We ran CHGNet 0.3.0+D3(BJ) (machine-learned potential) on AlBNP [P-6m2] (-1% uniaxial strain along [11-20]) and found that its volume is 15.2 Å3/atom.
When Fe₃Ni₂ [P4/mmm] ((001) in-plane biaxial strain of +2%) is calculated with PBEsol, the calculated band gap is 0.00 eV.
We ran rev-vdW-DF2 on C₂SiTa [Pmm2] and found that its ρ is 8.331 g/cm3, its avg. NN distance r_NN is 1.823 Å, its lattice parameter a is 2.596 Å, its lattice parameter b is 2.892 Å, its lattice parameter c is 6.189 Å and its average Ta-site bond length (4 nearest neighbors) is 2.454 Å.
When spinel tin nitride is calculated with HSE06@PBE, the calculated band gap is 1.55 eV. In the lab, Sn3N4 (Fd-3m) shows a band gap of 1.6 eV (powder, soft X-ray absorption and emission spectroscopy).
When Al₃B₃N₅P [P3m1] is calculated with PBE+D3(BJ), the formation energy is -0.33 eV per atom.
When a sheet of TaMoSe4 (-1.5% uniaxial strain in its plane, at right angles to a shortest lattice vector) is calculated with PBE, the lowest optical-branch frequency at the BZ center (negative for an imaginary mode) is 32.49 cm⁻¹.
When CuNbO3 [R-3c] is calculated with SevenNet-0+D3(BJ) (machine-learned potential), the Hill-averaged shear modulus G_H is 51.55 GPa, the isotropic Young's modulus in the Voigt–Reuss–Hill (VRH) scheme is 142.9 GPa, the C11 is 319.6 GPa, the C12 is 209.3 GPa, the C13 is 165.7 GPa and the C33 is 226.5 GPa.
We ran PBE on NiO₂Zn [P1] and found that its ρ is 5.619 g/cm3, its avg. NN distance r_NN is 1.966 Å, its lattice parameter a is 3.209 Å, its lattice parameter b is 5.768 Å, its lattice parameter c is 5.798 Å and its average Ni-site bond length (4 nearest neighbors) is 2.019 Å.
When BrCdHgP [Pmm2] is calculated with GW (G₀W₀@PBE), the calculated band gap is 1.85 eV.
We ran PBEsol on Sr2AgAuSb2 [P-6m2] (remark: doubtful: it includes the strain energy of another functional's geometry) and found that its formation energy is -0.81 eV per atom.
When CaCN2 [R-3m] (+2.4% uniaxial strain along [11-20], other dimensions held) is calculated with PBE, the electron effective mass is 0.62 m_e.
We ran r2SCAN on L12 InPt₃ and found that its volume is 16.2 Å3/atom. When it is measured, the volume is 15.86 Å³/atom (diffraction).
We ran PBE on MgMnS₂ [P4̄m2] and found that its bulk elastic modulus is 55 GPa.
We ran optB86b-vdW on PtTe [Fm3̄m] (remark: doubtful: it includes the strain energy of another functional's geometry) and found that its formation energy is -0.16 eV per atom.
We ran LDA (VWN) on I₄MgSr [R3̄m] and found that its calculated minimum direct band gap is 2.026 eV.
We ran rev-vdW-DF2 on AlLi₂Rh [F4̄3m] and found that its volume is 13.5 Å3/atom. Measurements on AlLi2Rh (F-43m) find a volume of 13.57 Å³/atom (diffraction).
We ran PBEsol on NaLiAl2O4 [C2/m] and found that its low-frequency dielectric constant is 12.7.
When ordered BaZr₀.₅Ti₀.₅O₃ [Fm3̄m] is calculated with PBEsol, the volume is 13.5 Å3/atom.
We ran PBEsol on BiBr₆Cs₂Li [P4/mmm] and found that its ρ is 4.454 g/cm3, its avg. NN distance r_NN is 2.957 Å, its lattice parameter a is 5.607 Å, its lattice parameter c is 11.40 Å and its average Bi-site bond length (6 nearest neighbors) is 2.800 Å.
When InS [P63mc] is calculated with PBEsol, the volume is 26.7 Å3/atom. As measured, InS (Pnnm) has a volume of 23.29 Å³/atom (diffraction).
We ran PBEsol on Br₁₀ClIRb₁₂ [C2/m] (3 GPa) and found that its electron effective mass is 0.29 m_e.
We ran LDA on ordered In₀.₇₅Ga₀.₂₅Se [I4̄2m] ((001) in-plane biaxial strain of -0.5%) and found that its strain energy is 0.247 meV atom⁻¹ and its mean biaxial stress (tension positive) is -0.323 GPa.
When ordered AlSe₀.₅S₀.₅ [P6̄m2] is calculated with r2SCAN (remark: doubtful: it includes the strain energy of another functional's geometry), the formation energy is -0.92 eV per atom.
We ran PBE on AlNbO₆Pb₂ [Amm2] (Amm2 atomic arrangement with 67% mixed pairs) and found that its ρ is 8.280 g/cm3, its avg. NN distance r_NN is 2.062 Å, its lattice parameter a is 4.035 Å, its lattice parameter b is 7.908 Å and its lattice parameter c is 7.921 Å.
When Se₂TaTe₂W [P3m1] is calculated with PBEsol, the electronic density of states near the Fermi level (within about 0.2 eV) is 0.504 states/eV per atom.
We ran PET-OMAD-S (machine-learned potential) on CrN₃Nb₂ [P6̄m2] (4 GPa) and found that its volume is 9.7 Å3/atom.
When ordered Sn₀.₅Ge₀.₅O₂ [P2/c] ((100) in-plane biaxial strain of -3.6%) is calculated with PBEsol, the lowest optical-branch frequency at the BZ center (negative for an imaginary mode) is 144.0 cm⁻¹, the average high-frequency dielectric constant is 4.598 and the n_avg (long-wavelength limit, mean over directions) is 2.144.
When Co₃PdSi₄ [R3] (uniaxial strain ε = +1.5% along [0001]) is calculated with PBE, the lattice parameter a is 6.360 Å, the lattice parameter c is 8.076 Å, the ρ is 6.966 g/cm3, the avg. NN distance r_NN is 2.348 Å, the shortest Co–neighbor distance in the first coordination shell is 2.334 Å and the largest Co–ligand distance in the first coordination shell is 2.857 Å.
We ran AM05 on ordered IrNiSi₀.₅Ge₁.₅ [Pm] (12 GPa) (remark: doubtful: the k-mesh, or the interpolation on it, may be too coarse) and found that its electronic density of states near the Fermi level (within about 0.2 eV) is 0.353 states/eV per atom.
When BaCaTi2O6 [P4mm] (+2% biaxial strain in the (001) plane) is calculated with PBE, the strain perpendicular to the (001) plane is -4.404 %.
We ran PBEsol on Cd3Zn5 [Pmm2] (at 9 GPa) and found that its largest Cd–ligand distance in the first coordination shell is 2.856 Å and its ΔV/V is -9.056 %.
We ran r2SCAN+D3(BJ) on GaN₅O₁₄ [I4̄] (3 GPa) and found that its ΔV/V is -12.54 %.